Au3Bi2H3La3Sb (space group No. 146)
functional: r²SCAN
ΔE_f: -0.8 eV per atom

ordered Zr0.5Ti0.5W2 (space group No. 216)
functional: LAK
average volume per atom: 18 A^3/atom

Ga2Si2Y (space group No. 164)
functional: HSE06
ΔE_f: -0.3 eV per atom

Ir3Li3SiSn2Ti3 (space group No. 44)
functional: r²SCAN
direction-averaged optical dielectric constant: 17.55
long-wavelength index of refraction (isotropic average): 4.189

CrInO2 (space group No. 166), +0.5% biaxial strain parallel to (11-20)
functional: r²SCAN
lattice parameter c: 19.59 Å
ρ_calc: 6.472 g/cc
mean distance to the closest neighbouring atom: 2.067 Å
shortest In–neighbor distance in the first coordination shell: 2.263 Å
longest In bond length in the first coordination shell: 2.263 Å
perpendicular strain ε_⊥ along the (11-20) normal: -0.281 %

Cs2TiSe3 (space group Cmcm)
functional: PET-MAD-S 1.6 (machine-learned potential)
lowest optical phonon frequency at Γ (imaginary shown as negative): 27.55 1/cm

Heusler Cu2InSc (space group No. 225), -2% biaxial strain parallel to (001)
functional: HSE06
calculated energy band gap: 0.0 eV

CoPrSi (space group No. 129)
functional: HSE06
density of electronic states g(E) within roughly 0.2 eV on either side of the Fermi level: 0.310 states/eV per atom
spin polarization around the Fermi energy: 21.34 %
largest single-site spin moment (m_max): 1.910 μ_B

Ba3Y (space group No. 123)
functional: GGA-PBEsol
ρλ figure of merit for c-axis transport: 20.92 10⁻¹⁶ Ω m²

CdInGaSe2Te2 (space group C2), -1.2% uniaxial strain along [001]
functional: MACE-MPA-0 (machine-learned potential)
average volume per atom: 32 A^3/atom

9R-barium metasilicate, uniaxial strain ε = -3% along [1-100]
functional: M05-2X
calculated smallest direct gap: 9.536 eV

CdCu2GeSeTe3 (space group No. 8), +0.75% biaxial strain parallel to (001)
functional: HSE06
calculated energy band gap: 0.7 eV

PbZr3 (space group No. 194)
functional: r²SCAN
density of electronic states g(E) within roughly 0.2 eV on either side of the Fermi level: 0.828 states/eV per atom

ordered Sn0.125Ge0.125Si0.75 (space group No. 8)
functional: HSE06
ΔE_f: 0.1 eV per atom

PbRb2Sb2 (space group No. 72)
functional: r²SCAN
remark: without LO-TO splitting
maximum zone-center phonon frequency (no LO-TO splitting): 150 1/cm

BeS2SeTeZn3 (space group No. 25)
functional: r²SCAN
ΔE_f: -0.8 eV per atom

Ca2CdPt2 (space group No. 71)
functional: WC
calculated energy band gap: 0.0 eV

AlCdNiZr (space group No. 187)
functional: BLYP
calculated energy band gap: 0.0 eV

FHNa (space group No. 12)
functional: HSE06+BSE
electron–hole binding energy of the lowest direct excitonic state: 2.285 eV
lowest bright exciton energy: 6.078 eV
n_BSE(589 nm): 1.417

TaCo2As2 (space group P-3m1), on the lattice of TaCo2P2
functional: GGA-PBEsol
density of electronic states g(E) within roughly 0.2 eV on either side of the Fermi level: 0.504 states/eV per atom

ordered W0.5Mo0.5S2 (space group No. 187), +4.5% biaxial strain parallel to (0001)
functional: rev-vdW-DF2
average volume per atom: 19 A^3/atom

AlIn3N3P (space group No. 156)
functional: SCAN+rVV10
average volume per atom: 16 A^3/atom

Al3Ga2InN6 (space group No. 156)
functional: r2SCAN+SOC
average volume per atom: 12 A^3/atom

BrI2La (space group No. 11)
functional: GGA-PBEsol
remark: without LO-TO splitting
maximum zone-center phonon frequency (no LO-TO splitting): 138 1/cm

GaGe2NiSr (space group No. 107)
functional: r²SCAN
electron-phonon resistivity at 300 K: 19 uOhm cm

Ag2PbS4Sr (space group No. 121)
functional: HISS
calculated energy band gap: 0.0 eV

Al3NO3 (space group No. 166)
functional: optB86b-vdW
calculated smallest direct gap: 4.332 eV

GeMoPdSi (space group No. 31)
functional: HSE06
average volume per atom: 15 A^3/atom

AgAuLa2 (space group No. 166)
functional: GGA-PBEsol
ρλ figure of merit for c-axis transport: 9.405 10⁻¹⁶ Ω m²

Cs3Li2P2Rb (space group No. 6)
functional: PET-MAD-S 1.6 (machine-learned potential)
average volume per atom: 34 A^3/atom

alpha-Ga4GeO8
functional: SevenNet-l3i5 (machine-learned potential)
average volume per atom: 11 A^3/atom
lab value: volume = 10.84 Å³/atom (diffraction)

CaO6Pb2Pt (space group No. 65), at 5 GPa
functional: PET-OMat-S (machine-learned potential)
lowest optical phonon frequency at Γ (imaginary shown as negative): 71.56 1/cm